First-principles data

Ti2Nb3Ru5 (No. 123) | PBEsol | volume 14.9 Å³/atom
AgNi2IO6 (No. 146) | PET-OMat-S (machine-learned potential) (remark: not the ground state) | volume 12.0 Å³/atom
ordered Cd0.5Zn0.5S0.5Se0.5 (No. 160), [1-100], [0001] shear strain component = +2.25% | r²SCAN | computed smallest direct gap 1.262 eV; vs experiment: Cd0.5Zn0.5S0.5Se0.5 (wurtzite, P63mc): band gap 2.43 eV (film, 300 K, optical transmission)
NbMoCu3Al3 (Pmm2), -2.4% uniaxial strain along [001] | HSE06 | computed band gap 0.00 eV
CuZnHgBS4 (No. 82) | PBE0 | computed band gap 2.60 eV
MoO3 (No. 63), uniaxial [010] strain of +1% | r2SCAN+rVV10 | energy relative to the unstrained cell -0.018 meV/atom | uniaxial stress, positive in tension 0.355 GPa
Y3Pd2Al7 (R-3m) | PET-MAD-S 1.6 (machine-learned potential) (remark: without LO-TO splitting) | highest zone-center phonon frequency 393 cm-1
ZrSeTe (No. 12) | rVV10 | volume 29.1 Å³/atom
MnCo2Bi3S6 (C2/m) | AM05 | computed band gap 0.00 eV
TiFeAl (No. 107) | PBEsol | formation energy -0.39 eV/atom
LuGa2Al4P7 (No. 44), under 0.5 GPa | HSE06 | computed smallest direct gap 1.998 eV
Mg4IrAuIn2 (P-6m2) | LDA | volume 19.2 Å³/atom